Simulation summary

DFT (r2SCAN) gives Ag substituting for Cu in ZrCuGe (P4/nmm) (1 in 8) a substitutional energy of 0.7 eV.
hybrid DFT (HSE06) gives the SrMgGe(100) surface (Pnma) (15.5 Å thick film) an electron work function of 4.3 eV.
HSE03 predicts that the Va_Hg (q = 0) defect in a sheet of HgSe (32-atom host supercell) has an electron affinity χ of 3.9 eV.
HSEsol gives In₂ZrTe₃ (C2/m) a computed bandgap of 0.0 eV.
hybrid DFT (HSE06) predicts that a neutral Ni vacancy in MoPt3Ni3 (P63/m) (28-atom cell) has a DOS within ~0.4 eV of E_F of 0.531 states/eV per atom.
hybrid DFT (HSE06) gives the CaIn₂Ge₂(112̄0) surface (P3̄m1) (4.4 Å thick film) a computed minimum direct band gap of 0.740 eV.
DFT (r2SCAN) predicts that ZrMoTe₄ (Cm) (remark: doubtful: it includes the strain energy of another functional's geometry) has a ΔE_f of -0.5 eV per atom.
rev-vdW-DF2 gives a free-standing 2D crystal of VSnSSe₃ (Pm) (2L) a DOS within ~0.2 eV of E_F of 0.562 states/eV per atom and a highest spin moment of any atom of 1.005 μB.
HSE03+SOC gives the Cd₄ZnS₄Se(010) surface (Imm2) (4.1 Å thick film) an electron affinity χ of 3.5 eV.
LDA+U gives PbSb2O6-type MnSb₂O₆ a net spin moment of 0.6 μB/atom. In the lab, it shows a saturation moment per atom of 0.5444 μB (powder, in a saturating field, 2.4 K, pulsed-field magnetisation up to 25 T).
DFT (r2SCAN) predicts that the Va_Ta (q = 0) defect (13-fold site) in Ta₅Sb₄ (I4/m) (27-atom host supercell) has an average outward displacement of the defect's nearest neighbors of -0.017 Å and a largest atomic shift in the host crystal of 0.208 Å.
vdW-DF2 predicts that the CrCo₅(010) surface (Cm) (4.9 Å thick film) has an electron work function of 4.9 eV.